Pb substituting for Ag in AgCuSn in F-43m (1 in 8) was studied in r²SCAN, where its lattice constant a equals 6.179 angstrom, its ⟨d⟩ from the doped site to its 4 NNs equals 2.707 angstrom and its change in average atomic volume equals 2.666 %.
Within r²SCAN, Ge_{C} (next to 3 Nb and 1 Si) in NbMo2SiC4 in P3m1 (1/16 substitution) is found to have a lattice constant a of 3.236 angstrom, a unit-cell edge length c of 11.35 angstrom, a ⟨d⟩ from the doped site to its 4 NNs of 2.445 angstrom and a change in average atomic volume of 2.551 %.
Within r²SCAN, HgZn5S4Te2 in R3 is found to have a lattice constant a of 6.989 angstrom and a unit-cell edge length c of 19.93 angstrom.
Within r2SCAN+rVV10, In3Te4 in R-3m is found to have a lattice constant a of 4.285 angstrom and a unit-cell edge length c of 40.83 angstrom. In experiments on it, a = 4.27, c = 40.9 Å (hR7).
Within r²SCAN, NbRuCo in P6_3/mmc is found to have a lattice constant a of 4.216 angstrom, a unit-cell edge length c of 5.307 angstrom, a density of 10.28 g cm⁻³, an average nearest-neighbour interatomic distance of 2.507 angstrom and a shortest interatomic distance of 2.434 angstrom.
Si_{Ge} (site 1 of 3) in Sr2Ir3CuGe4 in C222 (1/12 substitution) was studied in r²SCAN, where its lattice constant a equals 6.061 angstrom, its lattice parameter b equals 6.123 angstrom, its unit-cell edge length c equals 10.13 angstrom, its ⟨d⟩ from the doped site to its 4 NNs equals 2.431 angstrom and its change in average atomic volume equals -0.549 %.
Within HSE06, HgP2 in Pna21 is found to have a lattice constant a of 9.861 angstrom, a lattice parameter b of 5.432 angstrom, a unit-cell edge length c of 5.161 angstrom, a density of 6.308 g cm⁻³, an average nearest-neighbour interatomic distance of 2.287 angstrom and a shortest interatomic distance of 2.174 angstrom.
In5As2Sb3 in Cm was studied in r²SCAN, where its lattice constant a equals 7.807 angstrom, its lattice parameter b equals 22.54 angstrom and its unit-cell edge length c equals 4.514 angstrom.
Within r²SCAN, Zn_{Mg} (site 1 of 2) in Mg3CrPt12 in P4/mmm (1/6 substitution) is found to have a lattice constant a of 3.913 angstrom, a unit-cell edge length c of 15.69 angstrom, a ⟨d⟩ from the doped site to its 12 NNs of 2.759 angstrom and a change in average atomic volume of -0.285 %.
Within r²SCAN, delta-tungsten mononitride in P-6m2 is found to have a lattice constant a of 2.854 angstrom and a unit-cell edge length c of 2.887 angstrom. Experiment gives it a = 2.893, c = 2.826 Å (hexagonal, WC type (Bh), possibly oxygen-containing).
tetradymite-type Bi2Se2Te was studied in r2SCAN+D3(BJ), where its lattice constant a equals 4.235 angstrom and its unit-cell edge length c equals 29.83 angstrom. As measured, it has a = 4.183, c = 29.12 Å (skippenite).
Rh_{Sc} in orthorhombic perovskite scandium orthoaluminate (1/8 substitution) was studied in HSE06, where its lattice constant a equals 5.213 angstrom, its lattice parameter b equals 7.209 angstrom, its unit-cell edge length c equals 4.934 angstrom and its change in average atomic volume equals 0.229 %.
Within r²SCAN, Y2Pt6P in R-3m is found to have a lattice constant a of 5.629 angstrom, a unit-cell edge length c of 17.13 angstrom, a density of 14.62 g cm⁻³, an average nearest-neighbour interatomic distance of 2.490 angstrom and a shortest interatomic distance of 2.366 angstrom.
FePd2Ni5 in I4/mmm was studied in r²SCAN, where its lattice constant a equals 3.664 angstrom and its unit-cell edge length c equals 14.14 angstrom.
As_{P} in cadmium tin diphosphide chalcopyrite (1/16 substitution) was studied in r²SCAN, where its lattice constant a equals 5.950 angstrom, its unit-cell edge length c equals 11.61 angstrom, its ⟨d⟩ from the doped site to its 4 NNs equals 2.622 angstrom and its change in average atomic volume equals 0.663 %.
Within r²SCAN, HfCo2NiSi5 in P3m1 is found to have a lattice constant a of 3.855 angstrom and a unit-cell edge length c of 9.672 angstrom.
Within r²SCAN, Ir4CuAl3 in Fmmm is found to have a lattice constant a of 5.961 angstrom, a lattice parameter b of 5.962 angstrom, a unit-cell edge length c of 11.94 angstrom, a density of 14.29 g cm⁻³, an average nearest-neighbour interatomic distance of 2.565 angstrom and a mean separation ⟨d⟩ between aluminum and its 8 closest neighbors of 2.581 angstrom.
Mo_{V} (next to 6 N) in Zr4V2C3N3 in P3m1 (1/6 substitution) was studied in r²SCAN, where its lattice constant a equals 3.229 angstrom, its unit-cell edge length c equals 15.32 angstrom, its ⟨d⟩ from the doped site to its 6 NNs equals 2.215 angstrom and its change in average atomic volume equals 0.564 %.
Within r²SCAN, Pd3Cu3In2 in Pmmm is found to have a lattice constant a of 3.970 angstrom, a lattice parameter b of 3.977 angstrom and a unit-cell edge length c of 7.562 angstrom.
S_{O} (site 2 of 3) in Pb3Hf2SnO9 in P3m1 (1/18 substitution) was studied in r²SCAN, where its lattice constant a equals 5.885 angstrom, its unit-cell edge length c equals 7.262 angstrom, its ⟨d⟩ from the doped site to its 2 NNs equals 2.548 angstrom and its change in average atomic volume equals 3.109 %.
Within r²SCAN, CdHgZn2S4 in I-4 is found to have a lattice constant a of 5.675 angstrom and a unit-cell edge length c of 11.13 angstrom.
ThCr2Si2-type SrRh2As2 was studied in r²SCAN, where its lattice constant a equals 4.050 angstrom, its unit-cell edge length c equals 12.14 angstrom, its density equals 7.394 g cm⁻³, its average nearest-neighbour interatomic distance equals 2.620 angstrom and its shortest interatomic distance equals 2.447 angstrom. Measurements on it find a = 4.112, c = 11.431 Å (single crystal, single-crystal X-ray diffraction).
In3GaN4 in R-3m was studied in r²SCAN, where its lattice constant a equals 3.222 angstrom and its unit-cell edge length c equals 31.65 angstrom.
Within r²SCAN, Si_{Pt} in A15 Mo3Pt in Pm-3n (1/8 substitution) is found to have a lattice constant a of 4.973 angstrom, a ⟨d⟩ from the doped site to its 12 NNs of 2.733 angstrom and a change in average atomic volume of -0.689 %.